PBEsol run on CaPbScIn (F-43m) finished: bulk modulus = 50 GPa
mBEEF run on Rb2ZnCdOSe2 (Cm) finished: directionally averaged hole effective mass (harmonic mean) = 0.789 m_e
PBE0+SOC run on LuSF (P4/nmm) finished: computed E_gap = 2.94 eV
rev-vdW-DF2 run on SrSn4Se5 (Immm), -3% uniaxial strain along [010], other dimensions held (remark: doubtful: the gap is so narrow that the bands may be crossed or inverted) finished: computed E_gap = 0.12 eV
LDA run on monoclinic Zn2HfO4 (C2/m) finished: conduction-band effective mass = 0.34 m_e
r²SCAN run on cubic BaTeF6 (Fm-3m) (remark: without LO-TO splitting) finished: highest-frequency Γ mode without LO–TO splitting = 552 cm-1
LDA run on monoclinic Cs2KInBr4 (P2/m) finished: directionally averaged hole effective mass (harmonic mean) = 1.172 m_e
LDA run on monoclinic ordered Y2In1.5Ga0.5Se (Pm), +2.4% uniaxial deformation along [010] finished: density of states within about 0.2 eV of the Fermi energy = 0.242 states/eV per atom
PET-OMat-S (machine-learned potential) run on zinc-blende magnesium telluride, (001) plane strained biaxially by +0.8% finished: average lattice thermal conductivity at 300 K = 14.63 W/m-K, κ_lat ⊥ c at 300 K = 14.75 W/m-K, lattice thermal conductivity in the c direction at 300 K = 14.39 W/m-K, direction-averaged lattice contribution to the thermal conductivity at 300 K with every element isotopically pure = 15.16 W/m-K
r²SCAN run on M'-gadolinium tantalate finished: magnetic moment per atom = 1.17 μB/atom; vs experiment: GdTaO4 (C2/c): saturation moment per atom 1.147 μB (powder, saturating magnetisation at 2 K and 9 T)
SCAN+rVV10 run on tetragonal Sr2NiAuN (P4/mmm) finished: density of states within about 0.2 eV of the Fermi energy = 0.473 states/eV per atom
SevenNet-0+D3(BJ) (machine-learned potential) run on tetragonal zinc silicate (I-42m) finished: single-crystal elastic constant C44 = 46.76 GPa, Poisson's ratio from the Hill-averaged bulk and shear moduli = 0.355, isotropic aggregate VP = 5.650 km s⁻¹, S-wave velocity of the polycrystalline material = 2.679 km s⁻¹, Debye characteristic temperature from elastic data = 385.8 K; vs experiment: Zn2SiO4 (willemite, R-3): Debye temperature 815 K (298 K, calorimetric, effective value from room-temperature heat capacity)
PET-OMAD-S+D3(BJ) (machine-learned potential) run on rhombohedral ordered Mg0.4Zn0.6S0.2Te0.8 (R3m) finished: lowest zone-center optical phonon frequency (negative if imaginary) = 21.43 cm-1
PBEsol run on rhombohedral InGa2BSb4 (R3m) finished: density of states within about 0.2 eV of the Fermi energy = 0.090 states/eV per atom, shear modulus (VRH average) = 29.09 GPa, modulus of elasticity (Hill average) = 74.18 GPa, single-crystal elastic constant C11 = 91.01 GPa, single-crystal elastic constant C12 = 35.69 GPa, single-crystal elastic constant C13 = 30.79 GPa
PBEsol run on rhombohedral KHCl2 (R-3m), constrained to the TlHCl2 lattice finished: lowest zone-center optical phonon frequency (negative if imaginary) = 79.13 cm-1, relative permittivity εr (electronic contribution, averaged over directions) = 2.114, directionally averaged long-wavelength refractive index = 1.454, optical birefringence (extraordinary minus ordinary) = 0.187
r²SCAN run on monoclinic Cs2PbBr4 (C2/m), (010) plane strained biaxially by +1% finished: strain energy = 0.667 meV per atom, avg. in-plane stress (+ = tension) = 0.263 GPa
mBEEF run on CsNaPdO2 (C2/m) finished: conduction-band effective mass = 0.73 m_e
r²SCANh run on ScGa2N3 (Immm) finished: computed Eg (direct) = 2.888 eV
SOGGA11 run on orthorhombic ordered Cd0.2Hg0.6Zn0.2Se (Imm2) finished: S-wave velocity of the polycrystalline material = 1.598 km s⁻¹, Debye characteristic temperature from elastic data = 170.0 K
PBEsol run on trigonal Ga3N2As (P3m1) (remark: without LO-TO splitting) finished: highest-frequency Γ mode without LO–TO splitting = 628 cm-1
r²SCAN run on tetragonal Ti2PtAu (P4/mmm), constrained to the Ti2PtPd lattice finished: computed E_gap = 0.00 eV
MACE-MPA-0 (machine-learned potential) run on MgCd2Hg2Se5 (I-4m2) finished: V/N = 30.0 A^3/atom
PBEsol run on rock-salt yttrium nitride, -3% uniaxial deformation along [001] finished: V/N = 14.0 A^3/atom; vs experiment: unstrained YN (Fm-3m): volume 14.65 Å³/atom (diffraction)
HSE06+BSE run on orthorhombic calcium sulfate (Pmn21) finished: lowest direct exciton binding energy = 1.430 eV, E_opt (first bright exciton) = 6.876 eV, index of refraction n at a wavelength of 589 nm accounting for electron-hole attraction = 1.646; vs experiment: CaSO4 (anhydrite): refractive index 1.57 (at 589 nm, birefringent, single value)